According to r2SCAN+rVV10, C₅H₁₂ClN (P2₁/c, #14) has a mean Bader charge (C) of 0.24 e, a mean Bader charge (H) of 0.07 e, a mean Bader charge (N) of -1.29 e and a mean Bader charge (Cl) of -0.73 e.

According to DFT (r2SCAN), Hf9Mo4As (P63/mmc) has a mean Bader charge (Hf) of 0.82 e, a mean Bader charge (Mo) of -1.35 e and a mean Bader charge (As) of -2.02 e.

According to DFT (r2SCAN), SrAgZn2Al (Imm2) has a field gradient Vzz (Al) of -1.04 ×10²¹ V/m², a field gradient's asymmetry (Al) of 0.61, a quadrupole coupling size (Al) of 3.69 MHz and a highest NQR line (Al) of 1.04 MHz.

At the DFT (r2SCAN) level, InCo₄Mn (F-43m, #216) shows a net moment of 1.80 μB per atom.

At the DFT (r2SCAN) level, Ga₅AgSc₃ (P-62m, #189) shows an electrons per atom (filled shells, Sc 3d) of 1.9, a band centre from the Fermi level (filled shells, Sc 3d) of -2.06 eV, an electrons per atom (filled shells, Ag 4d) of 9.6, a band centre from the Fermi level (filled shells, Ag 4d) of -6.28 eV, an electrons per atom (filled shells, Ga 4s) of 1.1 and a band centre from the Fermi level (filled shells, Ga 4s) of -7.38 eV.

According to r2SCAN shifted to the HSE06 gap, Nb₂PaSrO₈ (I-4, #82) has a theoretical onset above band gap of 0.04 eV, an onset of direct absorption at 10 per μm of 6.07 eV, a direct absorption at 589 nm of 0.00 per μm and an efficiency of an ideal solar cell 0.5 μm thick by direct absorption of 14.3 %.

According to DFT (r2SCAN), HfCeLi₂Se₄ (P2/m, #10) has a nearest neighbours (Hf–Se) of 2.72 Å, a nearest neighbours (Li–Se) of 2.72 Å and a nearest neighbours (Ce–Se) of 2.94 Å.

At the DFT (r2SCAN) level, Al₂ZnMn (I-4m2, #119) shows a bulk modulus of 97 GPa.

At the DFT (r2SCAN) level, double perovskite ReSr₂LiO₆ (I4/m, #87) shows a bulk over shear modulus of 2.44, a longitudinal sound speed of 4.91 km/s, a transverse sound speed of 2.52 km/s, a mean sound speed of 2.83 km/s, a Debye temperature of 366 K and a minimum lattice thermal conductivity of 1.0 W/(m K).

According to DFT (r2SCAN), InPt₂Sr₂ (Immm, #71) has a states at the Fermi level of 0.50 per eV per atom.

According to DFT (r2SCAN), Cu₄RhSc₅ (P4/mmm, #123) has a volume of 16.9 Å³ per atom.

At the r2SCAN+rVV10 level, Bi₂SnAs₃ (I4/mmm, #139) shows a nearest neighbours (Sn–As) of 2.88 Å and a nearest neighbours (Bi–As) of 2.94 Å.

At the DFT (r2SCAN) level, Rh₃MgLa₂As₄ (P-4m2, #115) shows a wavelength (dip in reflectance) of 580 nm and a reflectance (dip in reflectance) of 38 %.

According to r2SCAN+U, FeLa₂SbO₇ (Imma, #74) has a mean Bader basin volume (La) of 17.8 Å³, a mean Bader basin volume (Fe) of 8.1 Å³, a mean Bader basin volume (Sb) of 9.2 Å³ and a mean Bader basin volume (O) of 13.6 Å³.

According to DFT (r2SCAN), LiSr₂AlC₄N₈ (C2/c, #15) (remark: elastically unstable) has an elastic constant (C46) of 2.5 GPa.

According to DFT (r2SCAN), MoNb₄Zr (C2/m, #12) has a colour CIELAB (L*) of 80, a colour CIELAB (a*) of 2, a colour CIELAB (b*) of 1 and a colour CIELAB (C*) of 2.

At the DFT (r2SCAN) level, VCo₂Ge (Fm-3m, #225) shows a volume of 11.7 Å³ per atom.

At the DFT (r2SCAN) level, Al₃CuPd₁₂ (P4/mmm, #123) shows a mean Bader basin volume (Pd) of 16.5 Å³, a mean Bader basin volume (Cu) of 11.3 Å³ and a mean Bader basin volume (Al) of 7.1 Å³.

According to r2SCAN+rVV10, C₂H₃AgN₄ (C2/c, #15) has a volume of 10.0 Å³ per atom. In the lab, it shows a volume of 10.69 Å³/atom (296 K, diffraction).

According to DFT (r2SCAN), AgScLa (P4/nmm, #129) has a unscreened plasma energy of free electrons of 3.29 eV, a least unscreened plasma energy over polarisations of 2.92 eV, a lowest plasmon of 6.20 eV, a plasmonic quality −ε1/ε2 at 633 nm of 0.28, a sunlight absorbed by an opaque piece of 43 % and a daylight through a 10 nm film of 27 %.

According to r2SCAN+rVV10, Ag₅NaBr₈ (I-4, #82) has a width of hyperbolic range of 0.00 eV and a mean interband ε2 from 800 to 2500 nm of 5.2.

At the DFT (r2SCAN) level, WTaTlO₆ (Ima2, #46) shows an electrons per atom (filled shells, Tl 6s) of 1.9, a band centre from the valence band top (filled shells, Tl 6s) of -2.28 eV, an electrons per atom (filled shells, Tl 6p) of 0.4, a band centre from the valence band top (filled shells, Tl 6p) of -2.21 eV, an electrons per atom (filled shells, Ta 5d) of 2.3 and a band centre from the valence band top (filled shells, Ta 5d) of -3.40 eV.

At the DFT (r2SCAN) level, La2ScSnC (P4/mmm) shows a wavelength (dip in reflectance) of 450 nm and a reflectance (dip in reflectance) of 41 %.

At the DFT (r2SCAN) level, Au₂Er₅Sb (I4/mcm, #140) shows a nearest neighbours (Er–Au) of 2.96 Å and a nearest neighbours (Er–Sb) of 3.21 Å.

According to DFT (r2SCAN), Ag₂F₃ (R-3c, #167) has a unscreened plasma energy of free electrons of 1.68 eV, a least unscreened plasma energy over polarisations of 1.56 eV, a lowest plasmon of 1.37 eV, a width of clear window above plasmon of 0.14 eV, a sunlight absorbed by an opaque piece of 71 % and a daylight through a 10 nm film of 93 %.

At the hybrid DFT (HSE06) level, bismuth oxide (P4₂/nmc, #137) shows a theoretical least direct gap of 2.58 eV, a theoretical band gap with spin-orbit coupling of 2.30 eV and a theoretical least direct gap with spin-orbit coupling of 2.47 eV. Experimentally, Bi2O3 (cubic) has a band gap of 2.9 eV (300 K, approximate). Experimentally, Bi2O3 (β, tetragonal, P-421c) has a band gap of 2.58 eV.

According to DFT (r2SCAN), Sm₄Na₅Si₄O₁₆F (I-4, #82) has a mean Bader charge (Na) of 0.89 e, a mean Bader charge (Sm) of 2.26 e, a mean Bader charge (Si) of 3.30 e, a mean Bader charge (O) of -1.61 e and a mean Bader charge (F) of -0.85 e.

At the hybrid DFT (HSE06) level, C₂H₇N (P2₁/c, #14) shows a theoretical least direct gap of 6.77 eV and a theoretical band gap with spin-orbit coupling of 6.75 eV.

At the DFT (r2SCAN) level, Bi2ZnPtO6 (P21/c) shows a mean electron mass of 0.79 electron masses.

According to DFT (r2SCAN), Al₁₆Fe₃La₄ (P4/mmm, #123) (remark: metallic, and in good metals electrons carry most of the heat) has a bulk over shear modulus of 1.26, a longitudinal sound speed of 6.06 km/s, a transverse sound speed of 3.76 km/s, a mean sound speed of 4.15 km/s, a Debye temperature of 459 K and a minimum lattice thermal conductivity of 1.0 W/(m K).

According to r2SCAN+rVV10, Bi₈Ni₃Sr₄ (P-4m2, #115) has a states at the Fermi level of 0.60 per eV per atom.

At the DFT (r2SCAN) level, Hf2Rh4Pt2B (I4/mmm) shows a resistivity times mean free path along worst axis of 19.4 ×10⁻¹⁶ Ω m².